DFT results

tetragonal MgO2Sn (#107), under biaxial strain of +0.5% in the (100) plane by rVV10 => lowest zone-center optical phonon frequency (negative if imaginary) 199.3 cm⁻¹
rhombohedral BaSi8Sr3 (#155) by PET-OMAD-S (machine-learned potential) => volume per atom 23 Å^3/atom
Cs2SrPb2Se4 (C2/m), -1% biaxial strain in the (001) plane by LDA => computed band-gap energy 1.0 eV
Sr2SnO2S2 (C2/m) by GGA-PBEsol => static dielectric constant κ 18
hexagonal GeLa2Ni3 (#187), under biaxial strain of -0.5% in the (0001) plane by r²SCAN (remark: without LO-TO splitting) => highest-frequency Γ mode without LO–TO splitting 247 cm⁻¹
InAlP2 (P-4m2), at 2 GPa by r2SCAN+D3(BJ) => computed band-gap energy 1.7 eV [experimental value: Al0.5In0.5P (alloy, F-43m): smallest direct gap 2.69 eV (film, 5 K)]
tetragonal GeIn2N4Sn (#121) by HSE06 => computed band-gap energy 0.0 eV
rhombohedral CsI6In2La (#146) by LDA (remark: without LO-TO splitting) => highest-frequency Γ mode without LO–TO splitting 137 cm⁻¹
tetragonal Ti4W (#87) by r²SCAN => ΔH_f 0.0 eV atom⁻¹
trigonal Cd2Ga2S5 (#164) by HSE06+D3 (remark: without LO-TO splitting) => highest-frequency Γ mode without LO–TO splitting 460 cm⁻¹
monoclinic HLaSe2 (#11), constrained to the LaHS2 lattice by r2SCAN+D3(BJ) => computed E_g^dir 1.874 eV
trigonal GeIn2O6Si (#157) by HSE06 => effective mass of electrons 0.30 m₀